Calculated properties

Al (space group Fm-3m), at 5 GPa by PBEsol => cell volume per atom 15 Å³/atom; vs observed: Al (Fm-3m) at ambient pressure: volume = 16.41 Å³/atom (diffraction)